First-principles data

tetragonal AlGa₄As₅ (I-4m2); PET-MAD-S 1.6 (machine-learned potential) (remark: without LO-TO splitting); highest optical phonon frequency at Γ 382 1/cm
orthorhombic PbHg₂P₂ (Cmcm); PET-OMAD-S (machine-learned potential) (remark: without LO-TO splitting); highest optical phonon frequency at Γ 465 1/cm
trigonal GeIn₃SbSe₇ (P3m1); rVV10 (remark: without LO-TO splitting); highest optical phonon frequency at Γ 193 1/cm
rhombohedral Sb₂Se₂Te (R-3m), -1% biaxial strain in the (0001) plane; r2SCAN+rVV10 (remark: without LO-TO splitting); highest optical phonon frequency at Γ 201 1/cm
TiGePTe₂, sheet, +1% biaxial strain in its plane; PET-OMat-S (machine-learned potential) (remark: without LO-TO splitting); highest optical phonon frequency at Γ 271 1/cm
orthorhombic PbSO₄ (Pmn2₁); GGA-PBE (remark: without LO-TO splitting); highest optical phonon frequency at Γ 1065 1/cm; vs experimental value: PbSO4 (Pnma): highest zone-centre phonon 1157 cm⁻¹ (Raman)
hexagonal MoWS₂Se₂ (P-6m2), -1.5% biaxial strain in the (0001) plane; GFN1-xTB (tight binding) (remark: doubtful: it relaxed to a cell whose proportions differ from the given one's by over 8%; without LO-TO splitting); highest optical phonon frequency at Γ 405 1/cm
Ge₂SSe, sheet; WC (remark: without LO-TO splitting); highest optical phonon frequency at Γ 307 1/cm
trigonal GeZnO₂ (P3m1); r²SCAN (remark: without LO-TO splitting); highest optical phonon frequency at Γ 573 1/cm
cubic CsSe₂O₆ (Fd-3m); GGA-PBE (remark: without LO-TO splitting); highest optical phonon frequency at Γ 509 1/cm
Li2TaNbO6 (Fm-3m); MACE-MPA-0 (machine-learned potential) (remark: without LO-TO splitting); highest optical phonon frequency at Γ 957 1/cm
orthorhombic MgNaPO₃ (Cmcm); MACE-MPA-0 (machine-learned potential) (remark: without LO-TO splitting); highest optical phonon frequency at Γ 794 1/cm